Calculated properties

rhombohedral KBiO<sub>2</sub> [No. 166] / SevenNet-0 (machine-learned potential) / formation energy -1.36 eV/atom
ZnAg2Sn [Fm-3m] / GGA-PBE (remark: doubtful: the cell is unstable against strain in DFT) / elastic constant C11 55.63 GPa / elastic constant C12 70.78 GPa / elastic constant C44 -13.97 GPa
monoclinic W<sub>2</sub>MoGeSi<sub>5</sub> [No. 8], under uniaxial strain of -2% in the [010] direction / SevenNet-l3i5 (machine-learned potential) / energy relative to the unstrained cell 5.364 meV/atom / uniaxial stress, positive in tension -6.207 GPa
spinel Lu<sub>2</sub>CdS<sub>4</sub>, biaxial ε<sub>∥</sub> = +1.6%, (001) plane / HSE06@PBE / calculated smallest direct gap 2.138 eV [experimental value: unstrained Lu2CdS4 (Fd-3m): band gap = 2.5 eV (powder, 300 K, optical)]
hexagonal PtAu [No. 187], under uniaxial strain of -0.5% in the [0001] direction / WC / density of states within about 0.2 eV of the Fermi level 0.526 states/eV per atom / mean Fermi velocity 7.067 10⁵ m/s
rhombohedral Ga<sub>3</sub>Al<sub>2</sub>P<sub>5</sub> [No. 160] / GGA-PBEsol / density 3.427 g/cm³ / mean distance to the nearest neighbour 2.359 Å / lattice constant a 3.855 Å / lattice constant c 47.21 Å / mean distance from the P site to its 4 nearest neighbours 2.361 Å
beta-titanium / EAM (force field) / volume 17.8 Å³/atom [experimental value: volume = 17.68 Å³/atom (298 K, diffraction)]
monoclinic HfTiIr<sub>2</sub>Si<sub>4</sub> [No. 6], under uniaxial strain of -2% in the [010] direction / r²SCAN / volume 14.6 Å³/atom
Ba2ZrSi2O8 [P4bm] / MACE-MPA-0 (machine-learned potential) / lowest optical phonon at the zone centre (negative if imaginary) 28.09 cm⁻¹
monoclinic SnSiO<sub>4</sub> [No. 3], biaxial ε<sub>∥</sub> = -1%, (001) plane / GGA-PBEsol / volume 14.6 Å³/atom
orthorhombic Hf<sub>2</sub>ZrGeO<sub>8</sub> [No. 38] / GGA-PBEsol / density 8.355 g/cm³ / mean distance to the nearest neighbour 1.957 Å / lattice constant a 3.567 Å / lattice constant b 6.867 Å / lattice constant c 10.53 Å / mean distance from the Ge site to its 4 nearest neighbours 1.901 Å
monoclinic Pb<sub>4</sub>ZnS<sub>4</sub>Se [No. 8] / PET-OMat-S (machine-learned potential) / shear modulus (Hill average) 14.74 GPa / Young's modulus (Hill average) 37.22 GPa / Poisson's ratio (Hill average) 0.263 / longitudinal speed of sound in a polycrystal 2.637 km/s / transverse speed of sound in a polycrystal 1.496 km/s / elastic Debye temperature 163.6 K